Calculated properties

Sn8AuCu in C222, biaxial ε_∥ = -0.8%, (010) plane / r2SCAN (remark: doubtful) / density of states within about 0.2 eV of the Fermi level 0.408 states/eV per atom
CuAl2AsSe2 in I-4m2 / r2SCAN / hole mass (harmonic mean over directions) 0.450 m_e
In2CaGeO6 in R3, ordered R3 structure with 60% unlike-atom pairs / AM05 (remark: doubtful: it includes the strain energy of another functional's geometry) / energy relative to the R-3 order with 40% unlike pairs 45.08 meV/atom
2H-GaS, [11-20] axis strained uniaxially by -0.75% / HSE06+D3 / volume 21.9 Å³ per atom [expt.: unstrained GaS (P63/mmc): volume 21.57 Å³/atom (diffraction)]